With Boltzmann equation in r²SCAN, we obtain for dolomite-type barium titanium borate (temperature: 300) a lattice thermal conductivity (κ$_{xx}$ + κ$_{yy}$ + κ$_{zz}$)/3 at 300 K in r2SCAN of 2.59 W/m-K.
Calculations on NaInSe$_{2}$ (#166) with DFT (r2SCAN) yield a net magnetic moment μ of 0.0 μB/atom.
Calculations on B1 titanium monoxide with DFT (r2SCAN) yield a √⟨v_F²⟩ of 4.77 10⁵ m/s.
Calculations on Rb$_{2}$MgSiS$_{4}$ (#5) with DFT (r2SCAN) yield a formation enthalpy of -1.4 eV atom⁻¹.
With r²SCAN+rVV10, we obtain for cesium metaarsenite (#40) a mean atomic volume of 24 Å^3/atom.
With DFT (r2SCAN), we obtain for RbSrIrH6 (F-43m) a wavenumber of the most intense Raman band in the 1500–3000 cm⁻¹ region of 2025 1/cm, a Raman scattering efficiency of the strongest peak in the 1500–3000 cm⁻¹ range of 241.5 10⁻⁹ per cm and steradian, a total Raman dS/dΩ (non-LO modes, 1500–3000 cm⁻¹) of 278.7 10⁻⁹ per cm and steradian and a peak area of the strongest Raman mode in the 1500–3000 cm⁻¹ region normalized to the area of the entire spectrum of 23 %.
Calculations on LuBiMoO6 (Pca21) with PBEsol, for one domain at 0 K yield an absolute value of the piezoelectric charge constant d$_{33}$ along the c axis of 9.1 pC/N.
With DFT (r2SCAN), we obtain for RaWO$_{4}$ (#88) a formation enthalpy of -2.8 eV atom⁻¹.
Calculations on BaBi$_{2}$Sb (#123) (wavelength: 633, thickness: 10) with DFT-PBEsol yield a smallest principal plasma frequency ħω_p of 6.20 eV, a reflectance at 633 nm of 75 %, a plasmonic quality factor −ε$_{1}$/ε$_{2}$ at 633 nm of 1.16, a CIELAB L* of 87, an a* of 2 and a yellowness (b*) of 6.
With DFT (LDA), we obtain for rhombohedral molybdenum diboride an absorption length at 30.4 nm (TDDFT) of 11.0 nm, an absorption length at 58.4 nm (TDDFT) of 6.5 nm, a reflectance at a wavelength of 30.4 nm from time-dependent density functional theory of 1.91 % and a reflectance at a wavelength of 58.4 nm from time-dependent density functional theory of 40.1 %.
With r²SCAN+rVV10, we obtain for B2 rubidium fluoride a mean atomic volume of 19 Å^3/atom. Experiment gives RbF (Fm-3m) a volume of 22.43 Å³/atom (diffraction).
With the Bethe-Salpeter equation (on r²SCAN's bands), we obtain for KAg2TaS4 (I-42m) a BSE binding energy of the lowest singlet exciton of 0.139 eV, an E(first bright exciton) − E(S$_{1}$) of 0.000 meV, a splitting between the lowest singlet and the first non-dark singlet of 0.000 meV, a total oscillator strength of the lowest bright exciton of 0.49 per nm³, a first bright exciton's oscillator strength in its most strongly absorbed polarisation of 1.5 per nm³ and an E(S$_{1}$) − E(T$_{1}$) of 14.0 meV.
With hybrid DFT (HSE06), we obtain for brucite-type zinc hydroxide a computed minimum direct band gap of 4.90 eV.
With DFT (r2SCAN), we obtain for LiYSi (#187) a mean atomic volume of 20 Å^3/atom.
With r²SCAN+U, we obtain for La2CoAlO6 (R-3) (remark: without LO-TO splitting) a highest-frequency Γ mode without LO–TO splitting of 761 1/cm.
With PBEsol, harmonic, we obtain for TbB$_{2}$C$_{2}$ (#127) (element: Tb) a lowest Γ-point optical phonon frequency (PBEsol, negative if imaginary) of 120 1/cm, an ω$_{max}$(Γ) (PBEsol, no NAC) of 1340 1/cm, a min ω$_{ph}$(q) over cell-doubling q (PBEsol, < 0 if imaginary) of 98 1/cm, a largest imaginary phonon frequency from PBEsol (shown as negative, 0 if none) of 0 1/cm, a maximum phonon frequency (PBEsol) of 1345 1/cm and a centroid of the PBEsol phonon density of states of 585 1/cm.
Calculations on rubidium dichloroiodide (#166) with r²SCAN+rVV10 yield an electron band mass of 1.18 m_0.
Calculations on rubidium niobate (#12) with DFT (r2SCAN) yield a formation enthalpy of -2.7 eV atom⁻¹.
With a calculation of effective masses (r²SCAN on HSE06's structure, without spin-orbit coupling), we obtain for periclase (magnesium oxide) an average hole effective mass of 2.24 m_0, an electron density-of-states effective mass of 0.37 m_0, a lightest principal electron mass of 0.37 m_0, an electron effective mass in the heaviest direction of 0.37 m_0, a splitting between the lowest and next conduction bands at the conduction band minimum of 5.00 eV and a m*$_{DOS}$,h of 5.03 m_0.
Calculations on Cd2PtTe2Br4 (P-3m1) with DFT (r2SCAN) yield an electron band mass of 0.60 m_0.
With isotropic Eliashberg theory in PBEsol, we obtain for ZrAu$_{2}$Cd (#225) a superconducting critical temperature T$_{c}$ from the isotropic Eliashberg equations of 0.5 K.
With DFT (r2SCAN), we obtain for La$_{3}$WO$_{6}$(BO$_{3}$) (#173) a mass per unit volume of 6.60 g cm⁻³, an energy above the convex hull of competing phases of -17 meV/atom and a cohesive energy of 7.00 eV atom⁻¹.
With r²SCAN+rVV10, we obtain for Rb$_{2}$TlAsI$_{6}$ (#148) a mass per unit volume of 4.68 g cm⁻³ and a cohesive energy of 2.47 eV atom⁻¹.
With hybrid DFT (HSE06), we obtain for alpha-zirconium diiodide a computed minimum direct band gap of 0.72 eV. Experimentally, it has a band gap of 0.1 eV (α (β-MoTe2 type), approximate, electrical).